First-principles data

| Formula | Space group | Case | lab value | Method | Remark | Result |
|---|---|---|---|---|---|---|
| CdIn2N4Si | I-42m | at 10 GPa | - | r2SCAN meta-GGA | without LO-TO splitting | top optical phonon 842 cm⁻¹ |
| AlO8ScTa2 | Imm2 | - | - | HSE06 hybrid DFT | without LO-TO splitting | top optical phonon 877 cm⁻¹ |
| boron nitride | Fmm2 | sheared by +1.5% between the [100] and [010] axes | - | DFT-LDA | - | energy relative to the unstrained cell 0.076 meV/atom; shear stress 0.194 GPa |
| TiNbWAl | I4/mmm | - | - | PET-OMAD-S (machine-learned potential) | - | volume 16.2 Å³ per atom |
| Ag2HgS2Se2Sn | Fmm2 | (001) biaxial strain, ε = +1.2% | - | PET-OMAD-S (machine-learned potential) | - | lowest optical phonon at the zone centre (negative if imaginary) 21.02 cm⁻¹ |
| CaGaLiNi | R3m | lattice fixed to that of SrNiLiGa | - | DFT-LDA | - | theoretical band gap 0.00 eV |
| AlAs2In5Sb4 | P3m1 | (0001) biaxial strain, ε = -1% | - | r2SCAN meta-GGA | - | lattice constant a 4.440 Å; lattice constant c 22.13 Å; density 5.441 g/cm³; mean distance to the nearest neighbour 2.694 Å; shortest distance from Al to its first shell of neighbours 2.454 Å; longest distance from Al to its first shell of neighbours 2.643 Å |
| AgGa3La2 | P3m1 | - | - | r2SCAN meta-GGA | doubtful | resistivity from phonons at 300 K (in the basal plane) 69.09 μΩ cm; resistivity from phonons at 300 K (along c) 163.7 μΩ cm; electron-phonon coupling constant λ 0.207; electrons' mean free path at 300 K 11.49 nm |
| Ba3CaSe4 | P4/mmm | - | - | r2SCAN meta-GGA | - | volume 34.4 Å³ per atom |
| GdScO3 | Pnma | -3% uniaxial strain along [001], other dimensions held | - | r2SCAN meta-GGA | - | largest spin moment on one atom 6.907 μB; energy relative to the unstrained cell 10.63 meV/atom; uniaxial stress, positive in tension -9.121 GPa |
| Ca2I6V | P-31m | - | - | vdW-DF2 | - | highest zone-centre vibration of the computed cell 190.3 cm⁻¹; largest spin moment on one atom 2.635 μB |
| AuCuGe2Lu2 | P3m1 | - | - | DFT (PBEsol) | - | theoretical band gap 0.00 eV |
| TiCl4 | I-42m | - | TiCl4 (P21/c): volume = 29.62 Å³/atom (150 K, diffraction) | DFT-LDA | - | volume 25.4 Å³ per atom |
| chromium monocarbide | Fm-3m | - | - | r2SCAN-L | - | theoretical band gap 0.00 eV |
| CuNi4Ti | F-43m | - | - | DFT-LDA | - | volume 11.1 Å³ per atom |
| AlBaPtSn2 | Imm2 | - | - | MACE-MPA-0 (machine-learned potential) | - | bulk modulus 55 GPa |